cubic ZrIr3B (zirconium iridium boride) (Pm-3m), fixed SmIr3B cell / HSE06 / theoretical band gap E_g: 0.0 eV
tetragonal SrMg2SnGe (strontium magnesium tin germanide) (I4mm) / PET-MAD-S 1.6 (machine-learned potential) / heat of formation: -0.5 eV per atom
CsSbN2 (Fd-3m) / PBEsol (remark: doubtful: two programs disagree under PBEsol) / volume per atom: 22 Å^3/atom
Cu3In2 (C2/m) / BEEF-vdW (remark: doubtful: it includes the strain energy of another functional's geometry) / heat of formation: 0.1 eV per atom
cubic Ag (elemental silver) (Fm-3m), biaxially strained by -1.5% in the (111) plane / PBEsol+D3(BJ) / theoretical band gap E_g: 0.0 eV [lab value: unstrained Ag (Fm-3m): band gap 0 eV (a metal, no gap)]
1T-niobium disulphide / rVV10 / volume per atom: 20 Å^3/atom
orthorhombic CaCu2O3 (calcium copper oxide) (Cmmm) / PBEsol / volume per atom: 12 Å^3/atom
Co3Ni (R-3m), +1.5% biaxial strain in the (0001) plane / LDA+SOC / magnetic moment per atom: 1.3 μ_B/atom
cubic W-Ir-Co-Cu compound WIrCoCu (F-43m), pressurized to 4 GPa / r²SCAN / mean density of states in a window of roughly ±0.2 eV centred on E_F: 0.539 states/eV per atom / average v_F: 3.168 10⁵ m/s / spin polarization near the Fermi level: 65.18 % / largest local spin magnetic moment μ_spin: 1.375 Bohr magnetons
Co3Pd5 (P4/mmm) / PBEsol / volume per atom: 13 Å^3/atom
trigonal Zr3SSe3Te2 (P3m1), biaxially strained by +1.2% in the (0001) plane / HSE06+D3(BJ) (remark: doubtful) / theoretical band gap E_g: 0.2 eV
orthorhombic V2CSn (Ama2) / MACE-MPA-0 (machine-learned potential) / volume per atom: 16 Å^3/atom